HSE predicts that Ca$_4$N$_2$ClI [P$\bar{6}$m2, no. 187] (pressure: 4 GPa) (remark: without LO-TO splitting) has a highest zone-center phonon of 524 cm-1. GGA-PBEsol predicts that Ge$_2$N$_2$O [Cmc2$_1$, no. 36] ([010] axis strained uniaxially by +3%) (remark: without LO-TO splitting) has a highest zone-center phonon of 881 cm-1. GGA-PBEsol predicts that NaO [Immm, no. 71] (remark: without LO-TO splitting) has a highest zone-center phonon of 865 cm-1. Experimentally, NaO (P-62m) has a highest zone-centre phonon of 794 cm⁻¹ (powder, Raman). r²SCAN gives NbRhCu4 [F-43m] (at 9 GPa) (remark: without LO-TO splitting) a highest zone-center phonon of 417 cm-1.